First-principles data

Q: What does HSE06 give for orthorhombic Ga₂SrTe₄ (Cccm)?
A: The volume is 33.6 Å³ per atom.
In the lab, Ga2SrTe4 (Cccm) shows a volume of 32.54 Å³/atom (diffraction).

Q: What does PBEsol give for triclinic ordered CuIn₀.₅Al₀.₅S₁.₅Se₀.₅ (P1)?
A: The electron effective mass is 0.12 m₀.

Task: estimate the PBEsol result for tetragonal Pd₃Fe₂Mn (P4/mmm) (remark: not the ground state).
Answer: total magnetic moment per atom 1.78 μB/atom

Q: What does PBEsol give for SrZnSi2N4 (I-4)?
A: The volume is 11.7 Å³ per atom.

Q: What does PET-OMat-S (machine-learned potential) give for rhombohedral Ca₂BaSeO₆ (R-3) (+1% biaxial strain in the (0001) plane)?
A: The wavenumber of the lowest-lying optical phonon at the Brillouin zone centre (negative if imaginary) is 43.49 cm-1.

Q: What does LDA give for monoclinic Ge₄Sn₃C (Pm)?
A: The volume is 23.4 Å³ per atom.

Task: estimate the PBEsol result for tetragonal HgAg₂GeS₄ (I-42m).
Answer: stiffness matrix element C44 23.81 GPa, maximum zone-centre vibrational frequency of the computational cell 363.0 cm-1, Poisson's ratio νH in the Hill approximation 0.378, speed of sound (longitudinal, polycrystalline) 3.947 km s⁻¹, S-wave velocity of the polycrystalline material 1.747 km s⁻¹ and elastic-constant Debye temperature TD 208.1 K

Task: estimate the r2SCAN result for tetragonal Al₃Rh₄Ti (I4/mmm) (remark: without LO-TO splitting).
Answer: highest Γ-point phonon frequency 375 cm-1